DFT results

orthorhombic Pb4ZnS4Te (Imm2)
functional: LDA
remark: without LO-TO splitting
highest zone-center phonon: 265 cm-1

cubic Ba2AlSbO6 (Fm-3m)
functional: HSE06
remark: without LO-TO splitting
highest zone-center phonon: 741 cm-1

infinite-layer SrCuO2 (P4/mmm), +1.6% biaxial strain in the (001) plane, other dimensions held
functional: optPBE-vdW
remark: without LO-TO splitting
highest zone-center phonon: 429 cm-1
observed: unstrained SrCuO2 (Cmcm): highest zone-centre phonon = 580 cm⁻¹ (single crystal, polarized far-infrared reflectivity fit)

K2GaScO4 (P2/m)
functional: r²SCAN
remark: without LO-TO splitting
highest zone-center phonon: 569 cm-1